Ti5Fe7Sb4 in P-43m / r2SCAN meta-GGA / formation energy: -0.13 eV per atom
cubic Pd2ZnAl in Fm-3m, cubic / r2SCAN meta-GGA / formation energy: -0.75 eV per atom
monoclinic Ru8Al4Ge3Si6 in C2/c, monoclinic / r2SCAN meta-GGA / formation energy: -0.59 eV per atom
Mg2Si in Fm-3m / r2SCAN meta-GGA / formation energy: -0.20 eV per atom; vs measured: formation enthalpy = -67 kJ/mol
trigonal LaCu2BS4 in P3121, trigonal / r2SCAN meta-GGA / formation energy: -1.10 eV per atom
rock-salt lead monoselenide in Fm-3m, cubic / r2SCAN meta-GGA / formation energy: -0.68 eV per atom; vs measured: formation enthalpy = -102.9 kJ/mol (298 K)
majindeite (Mg2Mo3O8) / r2SCAN meta-GGA / formation energy: -2.43 eV per atom
orthorhombic Ga2Al4S9 in Cmc21, orthorhombic / r2SCAN meta-GGA / formation energy: -1.09 eV per atom